First-principles data

r2SCAN run on V2Ti4C3N3 in P3m1 finished: formation enthalpy = -0.89 eV per atom
r2SCAN run on Cu3Ag in Pmmn finished: formation enthalpy = 0.10 eV per atom
HSE06 run on tetragonal Co2PtFe4 in #107 (remark: doubtful: it includes the strain energy of another functional's geometry) finished: formation enthalpy = -0.26 eV per atom
MS-B86bl run on monoclinic Al2Ga2Se3Te3 in #10 (remark: doubtful: it includes the strain energy of another functional's geometry) finished: formation enthalpy = -0.40 eV per atom
MS1 run on rhombohedral V3Cr3Ge2 in #155 (remark: doubtful: it includes the strain energy of another functional's geometry) finished: formation enthalpy = -0.24 eV per atom
AM05 run on trigonal CaZn2O3 in #156 (remark: doubtful: it includes the strain energy of another functional's geometry) finished: formation enthalpy = -1.76 eV per atom
rev-vdW-DF2 run on monoclinic IrSb3Se3S5 in #8 finished: formation enthalpy = -0.29 eV per atom
r2SCAN run on Ir5Si3 in Cmmm finished: formation enthalpy = -0.42 eV per atom
PBEsol run on tetragonal Hf2ZrNi4P4 in #121 finished: formation enthalpy = -0.94 eV per atom
r2SCAN run on rhombohedral VRe in #166 finished: formation enthalpy = -0.01 eV per atom
PBEsol run on InGaAl3Sb5 in R3m, R3m order with 7% unlike pairs finished: formation enthalpy = -0.09 eV per atom
PBEsol run on Na2HgSnSSe3 in Cm finished: formation enthalpy = -0.61 eV per atom
MACE-MPA-0 (machine-learned potential) run on B7NP6 in R3m finished: formation enthalpy = -0.32 eV per atom
r2SCAN run on tetragonal Tl2TeO4 in #139 finished: formation enthalpy = -0.99 eV per atom
r2SCAN run on Mg3Y3AgCuZn in P-6 finished: formation enthalpy = -0.29 eV per atom
r2SCAN run on triclinic Ta2Nb2GeP7 in #1 finished: formation enthalpy = -0.65 eV per atom
r2SCAN run on Ca2In in Cmc21 finished: formation enthalpy = -0.34 eV per atom
r2SCAN run on orthorhombic V2RuPt in #65 finished: formation enthalpy = -0.46 eV per atom
MACE-MPA-0 (machine-learned potential) run on cubic Cs2CuAsCl6 in #225 (remark: doubtful: it relaxed to a cell whose proportions differ from the given one's by over 8%) finished: formation enthalpy = -1.29 eV per atom
SevenNet-l3i5+D3(BJ) (machine-learned potential) run on orthorhombic H5AsCl2 in #44 finished: formation enthalpy = -0.15 eV per atom
PET-OMat-S (machine-learned potential) run on TiS2 in Pa-3 (remark: doubtful: it includes the strain energy of another functional's geometry) finished: formation enthalpy = -0.96 eV per atom [expt.: TiS2 (P-3m1): formation enthalpy -407 kJ/mol (powder, thermochemical tables of Kubaschewski et al.)]
PBEsol run on orthorhombic MgIrSn2 in #63 finished: formation enthalpy = -0.37 eV per atom
PBEsol run on rhombohedral V6AgSe8 in #148 finished: formation enthalpy = -0.65 eV per atom
r2SCAN+rVV10 run on CdFeRh4Al2 in P4/mmm finished: formation enthalpy = -0.66 eV per atom
r2SCAN run on Cd7S2SeTe4 in R3m finished: formation enthalpy = -0.48 eV per atom
r2SCAN+rVV10 run on monoclinic CuNbS3 in #11 (remark: doubtful: it includes the strain energy of another functional's geometry) finished: formation enthalpy = -0.80 eV per atom
optB88-vdW run on Mn2Fe5In in I4/mmm (remark: doubtful: it includes the strain energy of another functional's geometry) finished: formation enthalpy = 0.17 eV per atom
rev-vdW-DF2 run on triclinic Ti2SSe3 in #2 finished: formation enthalpy = -1.22 eV per atom
PBEsol run on orthorhombic Sr2NiAuAl4 in #38 finished: formation enthalpy = -0.48 eV per atom
HSE06 run on tetragonal Na2ZnGeTe4 in #82 finished: formation enthalpy = -0.59 eV per atom
HSE06 run on tetragonal IrPtNi4Al6 in #107 finished: formation enthalpy = -0.84 eV per atom
optB86b-vdW run on orthorhombic MoRu5 in #65 (remark: doubtful: it includes the strain energy of another functional's geometry) finished: formation enthalpy = 0.06 eV per atom